Relaxed structures from a DFT study of H on Sb's site in GaSb (F-43m); neutral, H relaxed off the site, like an interstitial beside a vacancy

They can include metastable forms, forms that only their symmetry keeps from distorting, and reference structures, such as a clean host or a free molecule. Many lattices were held, and may come from another functional.

A supercell with the defect (32 Ga, 1 H and 31 Sb atoms), relaxed in r2SCAN:
64
Lattice="0 12.2716 0 -12.2716 0 0 0 0 12.2716" pbc="T T T"
Ga -6.106 6.162 0
Ga -3.071 9.198 0.012
Ga -2.988 3.062 0.054
Ga -0.023 6.086 0.09
Ga -9.208 9.282 0.054
Ga -6.182 12.241 0.092
H -11.297 0.959 0.736
Sb -4.586 1.529 1.541
Sb -10.741 7.684 1.542
Sb -1.513 10.753 1.506
Sb -7.64 4.63 1.599
Sb -4.593 7.675 1.573
Sb -1.292 4.352 1.652
Sb -7.919 10.977 1.653
Ga -2.967 6.034 3.036
Ga -6.236 9.301 3.035
Ga -9.712 0.536 3.094
Ga -11.738 2.565 3.1
Ga -6.116 3.029 3.103
Ga -9.239 6.154 3.104
Ga -0.008 9.222 3.072
Ga -3.044 12.263 3.07
Sb -1.471 1.498 4.593
Sb -7.718 1.56 4.617
Sb -10.704 4.552 4.621
Sb -4.58 4.599 4.595
Sb -7.669 7.69 4.597
Sb -1.53 7.653 4.586
Sb -4.616 10.74 4.582
Sb -10.772 10.798 4.589
Ga -3.029 3.062 6.105
Ga -0.007 6.103 6.111
Ga -6.116 6.151 6.129
Ga -9.208 9.243 6.105
Ga -3.089 9.182 6.115
Ga -6.164 12.263 6.109
Ga -9.142 3.123 6.207
Ga -0.059 12.209 6.195
Sb -10.739 1.528 7.647
Sb -4.602 1.526 7.629
Sb -10.746 7.669 7.628
Sb -7.622 4.647 7.731
Sb -1.531 4.593 7.672
Sb -4.601 7.669 7.685
Sb -7.672 10.738 7.671
Sb -1.586 10.683 7.715
Ga -0.018 3.017 9.187
Ga -6.076 3.081 9.213
Ga -3.07 6.121 9.217
Ga -9.187 6.197 9.212
Ga -0.026 9.136 9.207
Ga -6.146 9.2 9.219
Ga -9.252 12.246 9.185
Ga -3.128 12.25 9.207
Sb -7.636 1.473 10.705
Sb -1.572 1.503 10.709
Sb -10.79 4.632 10.705
Sb -10.769 10.69 10.703
Sb -4.558 4.586 10.793
Sb -1.539 7.619 10.783
Sb -7.681 7.712 10.795
Sb -4.645 10.733 10.781
Ga -8.926 3.338 11.997
Ga -12.261 0.002 12.203

A supercell with the defect (108 Ga, 1 H and 107 Sb atoms), relaxed in r2SCAN:
216
Lattice="0 18.4074 0 -18.4074 0 0 0 0 18.4074" pbc="T T T"
Ga -6.126 -0.001 0.005
Ga -9.198 3.067 0.01
Ga -2.989 3.055 0.03
Ga -6.111 6.129 0.008
Ga -15.341 9.21 0.01
Ga -9.194 9.217 0.002
Ga -3.062 9.188 0.009
Ga -12.282 12.298 0.01
Ga -6.135 12.273 0.003
Ga 0.001 12.281 0.008
Ga -9.224 15.346 0.013
Ga -15.354 15.42 0.031
Ga -0.025 6.08 0.074
Ga -12.327 18.382 0.078
H -17.435 0.969 0.723
Sb -10.747 1.539 1.538
Sb -4.575 1.524 1.53
Sb -7.659 4.599 1.538
Sb -16.87 7.66 1.536
Sb -10.729 7.68 1.54
Sb -13.811 10.75 1.54
Sb -7.668 10.744 1.546
Sb -1.532 10.736 1.535
Sb -16.883 13.832 1.533
Sb -4.594 13.812 1.525
Sb -7.671 16.876 1.535
Sb -1.507 16.898 1.5
Sb -1.27 4.321 1.629
Sb -13.778 4.632 1.592
Sb -4.525 7.595 1.551
Sb -10.82 13.885 1.556
Sb -14.093 17.142 1.63
Ga -2.92 5.988 3.037
Ga -12.428 15.492 3.039
Ga -9.206 0.007 3.066
Ga -15.856 0.554 3.086
Ga -17.861 2.564 3.09
Ga -12.265 3.04 3.112
Ga -6.117 3.052 3.058
Ga -15.368 6.146 3.112
Ga -9.196 6.133 3.067
Ga -18.4 9.201 3.065
Ga -12.275 9.214 3.068
Ga -6.098 9.173 3.058
Ga -15.356 12.291 3.061
Ga -9.237 12.313 3.061
Ga -3.063 12.279 3.063
Ga -6.128 15.345 3.062
Ga -0.007 15.372 3.068
Ga -3.032 18.403 3.067
Sb -7.666 1.534 4.598
Sb -1.464 1.512 4.583
Sb -13.862 1.562 4.619
Sb -16.843 4.549 4.624
Sb -10.735 4.612 4.609
Sb -4.571 4.583 4.583
Sb -1.513 7.639 4.584
Sb -13.796 7.675 4.609
Sb -7.659 7.667 4.596
Sb -16.874 10.741 4.599
Sb -4.594 10.732 4.593
Sb -10.74 10.75 4.598
Sb -13.828 13.838 4.586
Sb -7.675 13.815 4.594
Sb -1.534 13.819 4.596
Sb -16.899 16.945 4.578
Sb -10.772 16.894 4.582
Sb -4.588 16.875 4.594
Ga -12.298 0.012 6.123
Ga -6.126 0 6.125
Ga -9.197 3.07 6.132
Ga -3.024 3.06 6.106
Ga -18.397 6.112 6.124
Ga -12.262 6.147 6.15
Ga -6.112 6.129 6.117
Ga -15.337 9.211 6.133
Ga -9.194 9.213 6.128
Ga -3.058 9.186 6.115
Ga -12.279 12.297 6.118
Ga -6.141 12.267 6.124
Ga -0.002 12.28 6.126
Ga -3.074 15.336 6.14
Ga -15.352 15.386 6.107
Ga -9.224 15.351 6.113
Ga -15.279 3.126 6.209
Ga -0.042 18.365 6.181
Sb -4.579 1.531 7.648
Sb -16.88 13.829 7.649
Sb -16.871 1.535 7.659
Sb -10.751 1.546 7.659
Sb -13.766 4.64 7.738
Sb -7.655 4.602 7.659
Sb -1.523 4.593 7.669
Sb -16.862 7.658 7.659
Sb -10.725 7.683 7.671
Sb -4.593 7.664 7.662
Sb -7.668 10.74 7.67
Sb -1.53 10.728 7.655
Sb -13.805 10.753 7.66
Sb -10.742 13.816 7.662
Sb -4.612 13.798 7.664
Sb -1.562 16.849 7.714
Sb -13.815 16.885 7.67
Sb -7.682 16.88 7.65
Ga -15.35 0.011 9.202
Ga -9.215 0.006 9.187
Ga -18.396 3.057 9.201
Ga -12.243 3.078 9.234
Ga -6.119 3.064 9.186
Ga -9.186 6.141 9.198
Ga -3.062 6.13 9.198
Ga -15.332 6.163 9.231
Ga -18.402 9.194 9.188
Ga -12.266 9.222 9.199
Ga -6.128 9.202 9.198
Ga -15.345 12.29 9.186
Ga -9.207 12.28 9.199
Ga -3.072 12.258 9.189
Ga -12.277 15.346 9.198
Ga -6.153 15.339 9.188
Ga -0.007 15.323 9.219
Ga -3.088 18.404 9.219
Sb -13.802 1.534 10.736
Sb -7.673 1.538 10.722
Sb -1.538 1.533 10.735
Sb -16.873 4.605 10.736
Sb -4.6 4.6 10.734
Sb -7.66 7.672 10.739
Sb -1.531 7.668 10.732
Sb -16.87 10.734 10.721
Sb -10.737 10.749 10.741
Sb -4.601 10.733 10.738
Sb -13.807 13.807 10.734
Sb -7.677 13.809 10.739
Sb -1.542 13.779 10.739
Sb -16.874 16.868 10.735
Sb -10.738 16.876 10.734
Sb -4.631 16.867 10.738
Sb -10.707 4.612 10.757
Sb -13.796 7.697 10.754
Ga -12.273 -0.001 12.268
Ga -15.336 3.071 12.26
Ga -9.174 3.077 12.285
Ga -3.07 3.065 12.269
Ga -6.127 6.135 12.274
Ga -0.001 6.134 12.268
Ga -12.254 6.154 12.27
Ga -15.332 9.23 12.282
Ga -9.198 9.21 12.268
Ga -3.065 9.198 12.272
Ga -0.005 12.244 12.268
Ga -12.274 12.28 12.277
Ga -6.14 12.27 12.267
Ga -15.343 15.337 12.269
Ga -9.21 15.343 12.277
Ga -3.088 15.322 12.254
Ga -6.166 18.401 12.27
Ga -0.014 18.393 12.258
Sb -16.879 1.529 13.776
Sb -10.726 1.53 13.798
Sb -4.622 1.53 13.788
Sb -13.799 4.608 13.79
Sb -7.644 4.604 13.831
Sb -1.538 4.603 13.803
Sb -16.878 7.681 13.799
Sb -10.728 7.681 13.816
Sb -4.593 7.663 13.812
Sb -7.671 10.739 13.809
Sb -1.534 10.717 13.82
Sb -13.809 10.762 13.829
Sb -16.879 13.787 13.789
Sb -10.747 13.814 13.816
Sb -4.613 13.797 13.811
Sb -13.804 16.87 13.803
Sb -7.692 16.875 13.826
Sb -1.556 16.854 13.779
Ga -0.031 3.021 15.309
Ga -12.251 3.086 15.313
Ga -9.189 6.147 15.346
Ga -15.321 6.156 15.313
Ga -12.265 9.22 15.345
Ga -6.133 9.202 15.338
Ga -9.208 12.275 15.342
Ga -3.074 12.26 15.344
Ga -6.149 15.332 15.347
Ga -0.023 15.311 15.299
Ga -15.385 18.378 15.309
Ga -3.098 18.386 15.301
Ga -9.223 0.003 15.37
Ga -6.109 3.064 15.366
Ga -3.064 6.128 15.355
Ga 0.001 9.187 15.367
Ga -15.346 12.298 15.366
Ga -12.282 15.344 15.357
Sb -13.78 1.478 16.829
Sb -1.57 1.494 16.829
Sb -16.929 4.624 16.826
Sb -16.911 16.836 16.826
Sb -7.667 1.534 16.885
Sb -10.727 4.601 16.874
Sb -4.563 4.585 16.911
Sb -1.521 7.635 16.907
Sb -13.807 7.68 16.875
Sb -7.655 7.672 16.889
Sb -16.876 10.741 16.885
Sb -4.603 10.724 16.883
Sb -10.742 10.754 16.89
Sb -13.827 13.845 16.913
Sb -7.686 13.806 16.887
Sb -1.539 13.796 16.868
Sb -10.773 16.885 16.908
Sb -4.609 16.864 16.869
Ga -15.063 3.345 18.12
Ga -18.394 0.01 18.331
Ga -12.252 6.155 18.393
Ga -3.053 15.351 18.404

A supercell with the defect (32 Ga, 1 H and 31 Sb atoms), relaxed in HSE06 with r2SCAN's correction to the forces for the k-mesh:
64
Lattice="0 12.2056 0 -12.2056 0 0 0 0 12.2056" pbc="T T T"
Ga -2.965 3.054 0.045
Ga -9.156 9.243 0.044
Ga -0.019 6.064 0.077
Ga -6.147 12.189 0.077
H -11.29 0.914 0.811
Sb -4.556 1.53 1.521
Sb -10.679 7.652 1.522
Sb -1.531 10.678 1.488
Sb -1.278 4.342 1.634
Sb -7.592 4.616 1.576
Sb -4.573 7.64 1.559
Sb -7.872 10.933 1.633
Ga -2.948 6.011 3.01
Ga -0.011 9.178 3.043
Ga -6.201 9.266 3.009
Ga -3.031 12.199 3.042
Ga -9.649 0.546 3.088
Ga -11.665 2.565 3.091
Ga -6.077 3.024 3.073
Ga -9.185 6.131 3.073
Sb -1.459 1.493 4.552
Sb -7.664 1.568 4.589
Sb -10.638 4.545 4.592
Sb -4.551 4.584 4.561
Sb -1.519 7.62 4.556
Sb -7.625 7.66 4.558
Sb -4.589 10.691 4.555
Sb -10.718 10.751 4.553
Ga -6.127 0.002 6.073
Ga -3.005 3.051 6.057
Ga -6.082 6.129 6.081
Ga -0.002 6.082 6.074
Ga -3.069 9.141 6.076
Ga -9.158 9.204 6.056
Ga -9.09 3.117 6.167
Ga -0.057 12.154 6.154
Sb -10.677 1.529 7.596
Sb -4.567 1.528 7.578
Sb -1.52 4.575 7.62
Sb -10.682 7.644 7.578
Sb -4.575 7.633 7.632
Sb -7.631 10.687 7.619
Sb -7.575 4.635 7.679
Sb -1.575 10.635 7.666
Ga -0.015 3.008 9.128
Ga -6.03 3.078 9.149
Ga -9.132 6.179 9.148
Ga -9.199 12.19 9.127
Ga -3.049 6.095 9.154
Ga -0.019 9.102 9.15
Ga -6.112 9.159 9.154
Ga -3.107 12.193 9.151
Sb -7.585 1.48 10.627
Sb -1.557 1.501 10.645
Sb -10.727 4.623 10.629
Sb -10.709 10.65 10.643
Sb -4.526 4.573 10.727
Sb -1.527 7.587 10.71
Sb -7.635 7.681 10.727
Sb -4.622 10.684 10.709
Ga -8.859 3.348 11.903
Ga -0.016 12.192 12.146
Ga -6.07 6.139 12.196
Ga -3.07 9.14 12.2

A supercell with the defect (32 Ga, 1 H and 31 Sb atoms), relaxed in PBEsol with r2SCAN's correction to the forces for the k-mesh:
64
Lattice="0 12.2541 0 -12.2541 0 0 0 0 12.2541" pbc="T T T"
Ga -6.098 6.156 0
Ga -3.059 9.2 0.005
Ga -2.973 3.067 0.058
Ga -0.032 6.078 0.089
Ga -9.189 9.281 0.053
Ga -6.182 12.223 0.091
H -11.232 1.013 0.741
Sb -4.579 1.532 1.526
Sb -10.724 7.679 1.526
Sb -1.496 10.761 1.489
Sb -7.631 4.628 1.596
Sb -4.583 7.676 1.564
Sb -1.276 4.34 1.664
Sb -7.924 10.98 1.663
Ga -2.96 6.033 3.023
Ga -6.228 9.299 3.022
Ga -3.036 0.003 3.054
Ga -9.716 0.551 3.059
Ga -11.71 2.549 3.063
Ga -6.108 3.025 3.092
Ga -9.233 6.15 3.093
Ga -0.001 9.221 3.054
Sb -1.466 1.518 4.567
Sb -7.718 1.558 4.594
Sb -10.699 4.541 4.598
Sb -4.574 4.602 4.576
Sb -7.658 7.685 4.577
Sb -1.523 7.655 4.565
Sb -4.605 10.735 4.563
Sb -10.746 10.796 4.566
Ga -3.023 3.07 6.087
Ga -6.11 6.149 6.108
Ga -0.009 6.1 6.091
Ga -9.19 9.239 6.085
Ga -3.084 9.176 6.097
Ga -6.158 12.25 6.089
Ga -9.125 3.131 6.188
Ga -0.062 12.199 6.169
Sb -10.722 1.533 7.616
Sb -4.594 1.534 7.605
Sb -10.725 7.665 7.603
Sb -1.53 4.597 7.656
Sb -7.604 4.651 7.717
Sb -4.594 7.663 7.661
Sb -7.657 10.727 7.655
Sb -1.583 10.675 7.697
Ga -0.015 3.018 9.161
Ga -6.06 3.085 9.198
Ga -3.069 6.121 9.199
Ga -9.17 6.199 9.194
Ga -0.024 9.128 9.187
Ga -6.133 9.19 9.199
Ga -9.238 12.24 9.16
Ga -3.125 12.239 9.188
Sb -7.619 1.475 10.679
Sb -1.566 1.512 10.687
Sb -10.781 4.64 10.676
Sb -10.748 10.685 10.681
Sb -4.544 4.586 10.781
Sb -1.536 7.616 10.762
Sb -7.667 7.71 10.778
Sb -4.64 10.727 10.76
Ga -8.926 3.333 11.975
Ga -12.218 0.034 12.185
